First-principles data

| Formula | Space group | System | experiment | Theory | Remark | Result |
|---|---|---|---|---|---|---|
| 2H-YCuO2 | P63/mmc | -1.6% uniaxial strain along [0001] | - | MS-B86bl | - | strain energy Es 3.657 meV/atom; σ_uniaxial (tensile > 0) -3.025 GPa |
| Sr2YScAg2Se6 | Cm | - | - | GGA-PBEsol | - | transverse wave speed cT in a polycrystalline solid 2.178 km/s; Debye temperature ΘD from the average sound velocity 249.8 K |
| FeSc3N | #221 | - | - | PBEsol+DMFT | - | largest screened d-shell local moment in the paramagnetic phase 1.797 Bohr magnetons; largest instantaneous d-electron local moment 2.378 Bohr magnetons; mass enhancement m*/m 3.075 |
| PdPt2In3 | #164 | - | - | GGA-PBEsol | - | theoretical E_gap 0.00 eV |
| GdLaON | #10 | - | - | HSE | doubtful: the cell and its end members may not have kept one structure | enthalpy of mixing ΔH_mix from the R-3m end members GdLaO2 and GdLaN2 -57.43 meV/atom |
| carbon dioxide | #5 | - | CO2 (Pa-3): static permittivity 2.12 (polycrystal, 96% dense, time-domain reflectometry) | GGA-PBEsol | - | ε(0) 5.6 |
| Ta2MoPt | #225 | - | - | HSE | - | wavenumber of the lowest-lying optical phonon at the Brillouin zone centre (negative if imaginary) 114.7 cm⁻¹ |
| Sn4ZrS4Se6 | P3m1 | - | - | LDA | - | CBM effective mass 0.42 m_e |
| CoCu7 | Fm-3m | - | - | BLYP | not the ground state; doubtful: it includes the strain energy of another functional's geometry | E_form 0.13 eV per atom |
| PtSi4C4Sn | #156 | (11-20) in-plane biaxial strain of +0.5% | - | HSE | - | theoretical E_gap 0.00 eV |
| MgHfZn6 | #123 | - | - | MS-B86bl | - | DOS within ~0.2 eV of EF 0.496 states/eV per atom |
| α-germanium telluride | - | (10-10) in-plane biaxial strain of -2.4% | unstrained GeTe (Fm-3m): volume 27.16 Å³/atom (diffraction) | r²SCAN | - | atomic volume 27.8 Å^3/atom |
| ZrVI6 | #162 | P = 8 GPa | - | PBEsol+DMFT | not the ground state | largest screened d-shell local moment in the paramagnetic phase 2.910 Bohr magnetons; largest instantaneous d-electron local moment 3.088 Bohr magnetons |
| ZnHfN2 | #166 | - | - | r²SCAN | without LO-TO splitting | maximum zone-center phonon frequency (no LO-TO splitting) 643 cm⁻¹ |
| LiZrPtGa | #216 | - | - | r²SCAN | - | atomic volume 15.7 Å^3/atom |
| La6Tl4AlGa | C2/m | - | - | r2SCAN+SOC | - | theoretical E_gap 0.00 eV |